YLa$_{3}$Se$_{4}$ (Pm-3m, No. 221)
functional: LDA
atomic volume: 25.8 Å³/atom

Mg3ZnS3O (Amm2)
functional: SevenNet-0 (machine-learned potential)
remark: doubtful: the cell and its end members may not have kept one structure
ΔE$_{mix}$ vs. Cmmm Mg$_{3}$ZnO$_{4}$ and Cmmm Mg$_{3}$ZnS$_{4}$: 35.05 meV atom⁻¹

Al$_{3}$Se$_{2}$S, two-dimensional crystal
functional: r2SCAN
mean nearest-neighbour (NN) spacing: 2.390 Å
height difference Δz between the highest and lowest atoms: 4.929 Å
unit-cell parameter a: 3.694 Å
lattice parameter b: 19.17 Å
avg. distance from Al to its 4 NNs: 2.448 Å

ZnSe, slab cut parallel to the (11-20) plane, thickness ≈ 8 Å, S substituted for the outermost Se
functional: r2SCAN+D4+SOC
electron affinity (EA): 3.66 eV

ZrSeTe (P3m1), sheet, 3 layers
functional: LDA
remark: doubtful
work function φ: 5.14 eV

Al$_{3}$GaSb$_{4}$ (R3m, No. 160), (11-20)-oriented surface, film thickness 10.9 Å
functional: PBEsol
surface energy: 0.61 J/m^2

GaInS$_{2}$ (Pmn2$_{1}$, No. 31), (100)-oriented surface, film thickness 7.6 Å
functional: HSEsol
ionization potential (IP): 6.26 eV

MoAsI (R3m, No. 160)
functional: PBE+D3(BJ)
density of states within about 0.2 eV of the Fermi energy: 0.240 states/eV per atom
⟨v$_{F}$⟩: 3.524 10⁵ m/s

AlSb (F-43m, No. 216)
functional: PBEsol
K$_{0}$: 54 GPa
expt.: bulk modulus 58 GPa (zincblende)

L12 FePd$_{3}$
functional: MEAM (force field)
atomic volume: 14.2 Å³/atom

Ti$_{2}$Zr$_{3}$HfN$_{6}$ (Amm2, No. 38), substitutional oxygen on the nitrogen site (site 5 of 6), doped with 8.33% oxygen
functional: r2SCAN
density of states within about 0.4 eV of the Fermi energy: 0.363 states/eV per atom

Zr2Mo2S7Br (Cm), far pair
functional: vdW-DF-C09
remark: doubtful: it includes the strain energy of another functional's geometry
binding energy E$_{b}$ of the defect pair (negative for attraction): 1.214 eV

YLuAsBi (R3m)
functional: PBEsol
density of states within about 0.2 eV of the Fermi energy: 0.190 states/eV per atom
⟨v$_{F}$⟩: 6.834 10⁵ m/s

WS2 (P63/mmc), neutral W vacancy, 24-atom cell, W-rich
functional: PBE+D3(BJ)
defect formation energy: 6.44 eV

HgCdBr$_{4}$ (P-4m2, No. 115), +2% biaxial strain in the (001) plane
functional: PBE+D3(BJ)
calculated largest gap near E$_{F}$: 1.653 eV
calculated energy gap between occupied and unoccupied states: 1.653 eV

L10 PdAu (P4/mmm), (110) surface, 6.0 Å film
functional: LDA
surface energy: 2.03 J/m^2

InGaMgO4 (R3m), neutral O vacancy (next to 3 In and 1 Mg), 28-atom cell
functional: PBEsol
mean outward displacement of first-shell atoms from the defect site: -0.011 Å
maximum change in position of a host atom: 0.074 Å

Ga$_{2}$PAs (P3m1, No. 156)
functional: PBEsol
calculated direct band gap: 0.638 eV
expt.: GaP0.5As0.5 (alloy, F-43m): smallest direct gap 2.04 eV (polycrystal, 1e+17 carriers per cm³, 300 K, electroreflectance)

SnF$_{2}$ (P4$_{1}$2$_{1}$2, No. 92)
functional: PET-MAD-S 1.6 (machine-learned potential)
atomic volume: 18.0 Å³/atom
expt.: SnF2 (P212121): volume 18.11 Å³/atom (diffraction)

GaInPSb (P3m1, No. 156), neutral antisite indium on the antimony sublattice, 36-atom simulation cell
functional: rSCAN
density of states within about 0.4 eV of the Fermi energy: 0.168 states/eV per atom

SnSiO4 (Pc)
functional: MACE-MPA-0 (machine-learned potential)
K$_{0}$: 21 GPa

Zn$_{4}$MgTe$_{5}$ (Cm, No. 8), substitutional antimony on the tellurium site (site 5 of 5), 1-in-15 replacement
functional: r2SCAN
remark: doubtful
substitutional energy: 1.68 eV

karrooite (Ti$_{2}$MgO$_{5}$), (001)-oriented surface, film thickness 10.1 Å
functional: vdW-DF2
electron affinity (EA): 4.13 eV

ZnMgSe$_{2}$ (R3m, No. 160)
functional: SevenNet-0 (machine-learned potential)
E$_{form}$: -0.98 eV/atom

tetragonal gamma-AlLiO$_{2}$, (001)-oriented surface, film thickness 9.4 Å
functional: HSE06@PBE
electron affinity (EA): 2.15 eV

Zr$_{3}$HfSe$_{8}$ (P-3m1, No. 164), two-dimensional crystal, 1L
functional: PBE+D3(BJ)
mean nearest-neighbour (NN) spacing: 2.681 Å
height difference Δz between the highest and lowest atoms: 3.178 Å
unit-cell parameter a: 7.515 Å

Re3N (P-6m2), (11-20) surface, 5.6 Å film
functional: rev-vdW-DF2
remark: doubtful: it includes the strain energy of another functional's geometry
surface energy: 4.10 J/m^2

Hf4SeS7, sheet
functional: PBEsol
remark: doubtful: the cell and its end members may not have kept one structure
mixing enthalpy ΔH$_{mix}$ with respect to HfS$_{2}$ and HfSe$_{2}$ in the same 2D structure: -0.425 meV atom⁻¹

GeSn$_{2}$N$_{4}$ (P2$_{1}$/m, No. 11), (010)-oriented surface, film thickness 8.3 Å
functional: r2SCAN
electron affinity (EA): 5.48 eV

TiSi (Cmmm), (010) surface, 10.5 Å film
functional: WC
density of states within about 0.2 eV of the Fermi energy: 0.751 states/eV per atom

AlGaN$_{2}$ (P3m1, No. 156), neutral gallium vacancy, 36-atom supercell, referenced to the pure elements
functional: PET-OMat-S (machine-learned potential)
defect formation energy: 7.35 eV

stishovite (SiO$_{2}$) (P4$_{2}$/mnm, No. 136), (001)-oriented surface, film thickness 6.7 Å
functional: r2SCAN+D3(BJ)
electron affinity (EA): 3.84 eV
expt.: SiO2 (amorphous): electron affinity 0.9 eV (298 K)